[DFT-PBEsol] Pt₂FeMg (P4/mmm), +1% biaxial strain parallel to (001), zero out-of-plane strain (remark: without LO-TO splitting): highest zone-center phonon = 295 cm-1
[SevenNet-l3i5 (machine-learned potential)] NiSr₂Si₃ (Pmm2) (remark: without LO-TO splitting): highest zone-center phonon = 360 cm-1
[PET-OMAD-S (machine-learned potential)] ordered In₀.₈Ga₀.₂Sb (Imm2), -1.2% (001) biaxial strain (remark: without LO-TO splitting): highest zone-center phonon = 202 cm-1
[DFT-PBEsol] VAl₃Fe₆Si₂ (Cmmm), under uniaxial strain of +1.6% in the [001] direction (remark: without LO-TO splitting): highest zone-center phonon = 394 cm-1
[SevenNet-l3i5 (machine-learned potential)] ZnSc₂GeO₆ (R3) (remark: without LO-TO splitting): highest zone-center phonon = 642 cm-1
[SevenNet-0 (machine-learned potential)] Ga₄Ta₄Sc₃Hf (I4mm), under uniaxial strain of -1.5% in the [100] direction (remark: without LO-TO splitting): highest zone-center phonon = 197 cm-1
[HSE06+D3(BJ)] NiPtO₄ (P2/m) (remark: without LO-TO splitting): highest zone-center phonon = 659 cm-1
[PET-OMat-S (machine-learned potential)] GaZr₃Hf₂ (P4/mmm) (remark: without LO-TO splitting): highest zone-center phonon = 185 cm-1
[SevenNet-l3i5 (machine-learned potential)] ordered TiSi₀.₅Ge₀.₅ (Cmmm) (remark: doubtful: it relaxed to a cell whose proportions differ from the given one's by over 8%; without LO-TO splitting): highest zone-center phonon = 288 cm-1
[DFT-PBEsol] CdHg4S3Te2 (R3m) (remark: without LO-TO splitting): highest zone-center phonon = 271 cm-1
[DFT-PBEsol] ordered Mg₀.₅Cd₀.₅O (Pmmn) (remark: without LO-TO splitting): highest zone-center phonon = 498 cm-1
[DFT-PBEsol] RbK2TeF (P4/mmm) (remark: without LO-TO splitting): highest zone-center phonon = 219 cm-1
[DFT-PBEsol] InNi₃ (P6₃/mmc), under uniaxial strain of -2.4% in the [11̄00] direction (remark: without LO-TO splitting): highest zone-center phonon = 275 cm-1
[HSEsol] ordered Sc₀.₅In₀.₅WN₃ (Pm), -1% (100) biaxial strain (remark: without LO-TO splitting): highest zone-center phonon = 1021 cm-1
[HSE12] InBa₅ (P4/mmm), +2.4% biaxial strain parallel to (100), zero out-of-plane strain (remark: without LO-TO splitting): highest zone-center phonon = 75 cm-1
[MACE-MPA-0 (machine-learned potential)] InZr₂S₄ (P2/m) (remark: without LO-TO splitting): highest zone-center phonon = 299 cm-1
[DFT-r2SCAN] Mg₃CaO₄ (Cmmm) (remark: without LO-TO splitting): highest zone-center phonon = 597 cm-1
[DFT-PBEsol] zinc-blende BP (F-43m), -2% uniaxial strain along [110] (remark: without LO-TO splitting): highest zone-center phonon = 832 cm-1 [expt.: unstrained BP (zinc blende, F-43m): highest zone-centre phonon = 794 cm⁻¹ (300 K, Raman scattering)]
[DFT-HSE06] delta′-Ti₂N, -3% (100) biaxial strain (remark: without LO-TO splitting): highest zone-center phonon = 732 cm-1
[DFT-PBEsol] ZnCaO₂ (P4/mmm) (remark: without LO-TO splitting): highest zone-center phonon = 559 cm-1
[DFT-r2SCAN] ZrAl3-type Pd3In (I4/mmm), -2% biaxial strain in the (100) plane (remark: without LO-TO splitting): highest zone-center phonon = 212 cm-1
[DFT-HSE06] W6ZnSi (Pm-3) (remark: without LO-TO splitting): highest zone-center phonon = 318 cm-1
[DFT-PBEsol] MnP-type NiGe, under uniaxial strain of +1% in the [001] direction (remark: without LO-TO splitting): highest zone-center phonon = 278 cm-1
[PET-OMAD-S (machine-learned potential)] WC-type RuB, -1% (101̄0) biaxial strain (remark: without LO-TO splitting): highest zone-center phonon = 592 cm-1